Simulation summary

CdPaTaO6 (P-31c) | DFT (r2SCAN) | closest Ta–O contact distance: 1.99 Å | closest Pa–O contact distance: 2.18 Å | closest Cd–O contact distance: 2.37 Å
C14H16O (P-1, no. 2) | r2SCAN+rVV10 | closest C–H contact distance: 1.08 Å | closest C–O contact distance: 1.23 Å | nearest-neighbour C–C distance: 1.38 Å
CaSc2Pd2 (P4/mbm, no. 127) | DFT (r2SCAN) | formation energy per atom: -0.63 eV per atom
Sn2ClF3 (P213) | DFT (r2SCAN) | volume: 20.0 Å³ per atom; vs measured: Sn2ClF3 (P212121): volume = 20.39 Å³/atom (diffraction)
InTe (P-6m2) | DFT (r2SCAN) | band gap E_g neglecting spin-orbit coupling (r2SCAN): 0.78 eV; vs measured: InTe (I4/mcm): band gap = 0.22 eV (polycrystal, optical absorption)
C12H6N2O4Pb (Pmn21) | hybrid DFT (HSE06) | calculated minimum direct energy gap: 3.17 eV | calculated energy gap including spin-orbit interaction: 3.14 eV | calculated smallest same-k valence-to-conduction gap with SOC: 3.14 eV
Sc3Rh4Sn (R-3m) | DFT (r2SCAN) | scandium 3d density of states at the Fermi energy per eV per scandium atom: 0.36 | rhodium 4d density of states at the Fermi energy per eV per rhodium atom: 0.86 | tin 5s density of states at the Fermi energy per eV per tin atom: 0.023 | tin 5p density of states at the Fermi energy per eV per tin atom: 0.74
KBa4Sb3O12 (Im-3m) | DFT (r2SCAN) | electron effective mass: 0.43 m0
BaRuCl6 (C2/c) | r2SCAN+rVV10 | formation energy per atom: -1.65 eV per atom
Ni5CuAl4 (P4/mmm) | DFT (r2SCAN) | interband part of Im ε(ω) at a photon energy of 3 eV: 9.6 | interband part of Im ε(ω) at a photon energy of 5 eV: 10
Ba3P4O13 (barium tetraphosphate) (P1, no. 1) | DFT (r2SCAN) | hole effective mass at 19° from the a axis: 9.0 m0 | effective mass of holes at 19° to the ac-plane normal: 32 m0
MnGeS4 (C2/m, no. 12) | r2SCAN+rVV10 | electron effective mass along the c axis: 0.47 m0 | m_e* along b: 0.64 m0 | electron effective mass m* parallel to the reciprocal axis a*: 6.1 m0
Li2BaHfS4 (I-42m, no. 121) | hybrid DFT (HSE06) | calculated minimum direct energy gap: 4.08 eV | calculated energy gap including spin-orbit interaction: 3.84 eV | calculated smallest same-k valence-to-conduction gap with SOC: 4.02 eV
HfNiP2 (P4/nmm, no. 129) | DFT (r2SCAN) | hafnium 5d density of states at the Fermi energy per eV per hafnium atom: 0.21 | nickel 3d density of states at the Fermi energy per eV per nickel atom: 0.44 | phosphorus 3p density of states at the Fermi energy per eV per phosphorus atom: 0.20
Sr2PbF8 (Cm, no. 8) | r2SCAN shifted to the HSE06 gap | E_onset (direct absorption, α = 1/μm): 4.46 eV | calculated E_onset − E_g: 0.11 eV | E_onset (direct absorption, α = 10/μm): 4.76 eV | α_direct at λ = 589 nm: 0.00 per μm | maximum theoretical PV efficiency for a 0.5-micrometer-thick absorber (direct absorption only): 0.0 %
Zr3Rh (Cmcm) | DFT (r2SCAN) | Bader partial charge averaged over Zr sites: 0.72 e | Bader partial charge averaged over Rh sites: -2.16 e